Computed values

tetragonal Pd5CuAg4 (P4/mmm)
functional: DFT-r2SCAN
average DOS within approximately ±0.2 eV of the Fermi level: 0.448 states/eV per atom

tetragonal K3O4F (I4/mmm)
functional: SevenNet-0 (machine-learned potential)
C11: 38.04 GPa
C12: 19.02 GPa
C13: 6.70 GPa
C33: 40.49 GPa
C44: 0.13 GPa

Sn2WMoTe8 (P3m1)
functional: r2SCAN+rVV10
reflectivity R(λ = 589 nm): 40.71 %
n(589 nm): 3.357
extinction coefficient at 589 nm: 1.915
n(193 nm): 1.298
extinction coefficient at 193 nm: 2.102

cubic SrTiO3, ε_biax = -1.2% in the (111) plane
functional: SevenNet-l3i5 (machine-learned potential)
volume per atom: 12.1 Å^3/atom
lab value: unstrained SrTiO3 (Pm-3m): volume 11.91 Å³/atom (diffraction)